When kotoite (Mg3(BO3)2) is calculated with r2SCAN0, the static k value is 6.8. Experiment gives Mg3(BO3)2 (Pnnm) a static permittivity of 7.2 (powder, microwave dielectric measurement).
When Tl4Ta2S11 (P-1) is calculated with DFT (r2SCAN), the calculated electronic band gap is 1.70 eV.
We ran PBE0 on MnPS3 (C2/m) and found that its cell volume per atom is 23.5 Å³ per atom.
We ran HSEsol on L12 ScAl3 (Pm-3m) and found that its heat of formation is -0.51 eV atom⁻¹. In the lab, it shows a formation enthalpy of -174 kJ/mol, or -0.451 eV/atom (L12 ordered cubic, 300 K).